DFT results

At the SCAN level, a neutral Pd vacancy in FePdSi4 (R-3m) (24-atom cell, from the pure elements) (remark: doubtful: it includes the strain energy of another functional's geometry) shows a formation enthalpy of 3.1 eV. As measured, MgF2 (P42/mnm) has a band gap of 12.0 eV. According to PBE0@PBE, fluorite magnesium fluoride (Fm-3m) has a calculated band gap E_g of 9.1 eV. In the lab, NaBF4 (Cmcm) shows a volume of 12.11 Å³/atom (diffraction). At the SevenNet-l3i5 (machine-learned potential) level, ferruccite (NaBF4) (Cmcm) shows a mean atomic volume of 13 Å3/atom. At the MACE-MPA-0 (machine-learned potential) level, a neutral vacant As site in orthorhombic Al3N2As (Imm2) (30-atom cell, from the pure elements) shows a formation enthalpy of 1.9 eV. At the TPSS level, the (0001) facet of rhombohedral CoAlO3 (R-3) (8.6 Å film) (remark: doubtful: it includes the strain energy of another functional's geometry) shows a specific surface energy of 1.5 J m-2. According to DFT-PBE, a slab cut parallel to the (11-20) plane of ZrWC2 (about 9 Å thick (on the ordered crystal's own axes), with V for the outermost W) has a DOS near E_F (about ±0.2 eV) of 0.356 states/eV per atom, a spin polarisation in the vicinity of the Fermi level of 28.57 % and a largest local magnetic moment (spin contribution) of 0.730 Bohr magnetons. According to PBEsol+D3(BJ), the (10-10) facet of rhombohedral MgZnSe2 (R-3m) (6.6 Å film) has an ionization potential (IP) of 4.9 eV. According to PW91, the (110) facet of zinc blende indium nitride (10.7 Å film) (remark: doubtful: it includes the strain energy of another functional's geometry) has a specific surface energy of 1.3 J m-2. At the WC level, S incorporated on the P sublattice (site 2 of 2) in trigonal Ga3P2As (P3m1) (1 in 8) (remark: doubtful: it includes the strain energy of another functional's geometry) shows a substitution energy E_sub of 0.4 eV. According to revPBE, La4HfZr3O14 (R-3m) has an electron band mass of 1.09 m_0. According to DFT-PBEsol, orthorhombic Rh2CoNiTi3Al (Amm2) (remark: doubtful) has a net spin moment of 0.1 μB/atom. According to HSEsol, Bi incorporated on the Sn sublattice in rhombohedral Sn3SiO8 (R-3) (1 in 6) has a calculated largest energy gap near the Fermi level of 1.970 eV and a calculated highest occupied to lowest unoccupied eigenvalue gap of 0.000 eV. At the DFT-r2SCAN level, the (100) facet of monoclinic Te2Se (C2) (18.0 Å film) (remark: doubtful: it includes the strain energy of another functional's geometry) shows a specific surface energy of 0.1 J m-2. According to DFT-HSE06, tetragonal PZT 50/50 (I4mm) has a calculated largest energy gap near the Fermi level of 3.413 eV and a calculated highest occupied to lowest unoccupied eigenvalue gap of 3.413 eV. According to DFT (LDA), rhombohedral Si5Ge4Sn (R3m) has a DOS near E_F (about ±0.4 eV) of 0.095 states/eV per atom. At the DFT-PBEsol level, Mg2Sc2AlGaO8 (Pm) shows an excess enthalpy over a mechanical mixture of R3m MgScGaO4 and R3m MgScAlO4 of -0.353 meV/atom. At the PET-OMAD-S (machine-learned potential) level, the (010) facet of orthorhombic W2GeSi3 (Amm2) (6.9 Å film) shows a specific surface energy of 2.1 J m-2. At the DFT-r2SCAN level, BaSr3H6N2Se12 (P-6) shows a mean atomic volume of 23 Å3/atom. According to DFT-PBE, Zn substituting for Pt (5-fold site) in MoPt2Si3 (Pmc21) (1 in 8) has a lattice constant a of 3.501 Å, a unit-cell parameter b of 9.241 Å, a cell parameter along the c axis of 5.546 Å, an average of the 5 shortest interatomic distances from the doping site of 2.558 Å and a relative variation of the volume per atom of -0.033 %. According to MACE-MPA-0 (machine-learned potential), rhombohedral CuInSnGeO6 (R3) has a mean atomic volume of 12 Å3/atom. At the DFT-PBEsol level, Li4BaN2 (I41/amd) shows an electron band mass of 0.28 m_0. At the MS2 level, Ni4GeSi3 (R3) shows a DOS near E_F (about ±0.4 eV) of 0.364 states/eV per atom. According to LAK, rhombohedral Ca2Pd3Ge (R-3m) has a DOS near E_F (about ±0.4 eV) of 0.309 states/eV per atom. At the DFT-PBEsol level, the (11-20) facet of trigonal InGaSbAs (P3m1) (8.6 Å film) shows an avg. NN distance r_NN of 2.559 Å, a film thickness t from the outermost nuclear positions of 7.590 Å and a shortest interatomic contact of 2.452 Å. At the rVV10 level, Sn incorporated on the Sc sublattice in trigonal Ge2Sc2Te5 (P-3m1) (1 in 8) shows a lattice constant a of 4.248 Å, a cell parameter along the c axis of 17.27 Å, an average of the 6 shortest interatomic distances from the doping site of 3.157 Å and a relative variation of the volume per atom of 0.827 %. According to DFT-PBE, the (010) facet of orthorhombic CoNiB (Ima2) (7.4 Å film) has a DOS near E_F (about ±0.2 eV) of 0.961 states/eV per atom, a spin polarisation in the vicinity of the Fermi level of -32.25 % and a largest local magnetic moment (spin contribution) of 1.391 Bohr magnetons. At the MACE-MPA-0 (machine-learned potential) level, Br incorporated on the S sublattice (next to 5 Pb and 1 Sn) in triclinic Pb5SnS3Se3 (P1) (1 in 6) shows a substitution energy E_sub of -0.2 eV. At the DFT-PBE level, a (11-20) film of CaPbTe2 (about 9 Å thick ({110} on the underlying cubic axes)) shows a conduction band minimum below the vacuum level of 3.2 eV. At the PBE+D3(BJ) level, monoclinic HfTaS2Se2 (Pm) shows a DOS near E_F (about ±0.2 eV) of 0.344 states/eV per atom. According to DFT-r2SCAN, the (010) facet of monoclinic InAlN2 (Cm) (8.3 Å film) has an ionization potential (IP) of 5.4 eV. According to MACE-MPA-0 (machine-learned potential), Si3GeC4 (Pm-3m) has a mean atomic volume of 9 Å3/atom. According to DFT-r2SCAN, InGa5P3As3 (P31m) has a hole effective mass (harmonic mean over directions) of 0.193 m_0 and an excess enthalpy over a mechanical mixture of P3m1 In2PAs and P3m1 Ga2PAs of 17.14 meV/atom.